Computed values

Q: What does PBE0 give for trigonal AlInScN3 (space group P3m1, No. 156) (on the lattice of ScInGaN3)?
A: The calculated band gap is 3.6 eV.

Task: estimate the rev-vdW-DF2 result for monoclinic manganese(II) chloride (space group C2/m, No. 12).
Answer: calculated band gap 1.7 eV

Task: estimate the LDA result for hexagonal GaBNSb (space group P-6m2, No. 187).
Answer: calculated band gap 0.0 eV

Task: estimate the GGA-PBEsol result for hexagonal Al6Ni4HfBa (space group P6/mmm, No. 191) (+2.4% biaxial strain in the (0001) plane).
Answer: calculated band gap 0.0 eV

Q: What does HSE06@PBE give for trigonal SnZrS3Se (space group P3m1, No. 156) (+0.75% biaxial strain in the (0001) plane)?
A: The calculated band gap is 1.3 eV.

Task: estimate the GGA-PBEsol result for orthorhombic AlPbLiAs2 (space group Pmmm, No. 47).
Answer: calculated band gap 0.0 eV

Q: What does GGA-PBE give for rhombohedral H2HfMoO6 (space group R-3, No. 148)?
A: The calculated band gap is 1.5 eV.

Task: estimate the r2SCAN+D3(BJ) result for orthorhombic Al3As2Sb (space group Imm2, No. 44) (+2% biaxial strain in the (001) plane).
Answer: calculated band gap 1.3 eV

Task: estimate the GGA-PBEsol result for Al6PAs2Sb3 (space group P3m1) (+0.75% biaxial strain in the (0001) plane).
Answer: calculated band gap 0.4 eV

Q: What does HSE06+D3(BJ) give for tetragonal ordered In0.5Al0.5Sb (space group P-4m2, No. 115) (at 2 GPa)?
A: The calculated band gap is 1.5 eV.

Q: What does revPBE give for MnP-type MoAs (space group Pnma)?
A: The calculated band gap is 0.0 eV.

Q: What does GGA-PBE give for orthorhombic YRbOTe (space group Pmm2, No. 25) (-2.25% biaxial strain in the (001) plane, other dimensions held)?
A: The calculated band gap is 0.0 eV.

Task: estimate the HSE06@PBE result for Zn2ZrSiO6 (space group R3).
Answer: calculated band gap 5.4 eV

Q: What does PBE0@PBE give for α-cristobalite GeO2 (space group P41212) (+1% uniaxial strain along [110])?
A: The calculated band gap is 6.1 eV.
Experimentally, unstrained GeO2 (rutile, P42/mnm) has a band gap of 4.6 eV (single crystal, spectroscopic ellipsometry).

Q: What does HSE06 give for trigonal magnesium germanium nitride (space group P3m1, No. 156) (+2% biaxial strain in the (0001) plane)?
A: The calculated band gap is 1.2 eV.
Experiment gives MgGeN2 (Pna21) a band gap of 4.28 eV (film, optical transmittance).

Task: estimate the GGA-PBEsol result for Pb2SeTe (space group R-3m) (+2% biaxial strain in the (0001) plane, other dimensions held).
Answer: calculated band gap 0.5 eV
In the lab, unstrained PbSe0.5Te0.5 (alloy, Fm-3m) shows a band gap of 0.3 eV (300 K, optical gap).